How well do first-principles methods describe Ti3Sb (I4/mcm)?

Lattice constant c. Experiment gives 5.264 Å (experimental cell quoted from ICSD entry 43355). Calculations give 5.242 Å with r2SCAN meta-GGA.

Lattice constant a. Measurements give 10.465 Å (experimental cell quoted from ICSD entry 43355). Calculations give 10.54 Å with r2SCAN meta-GGA.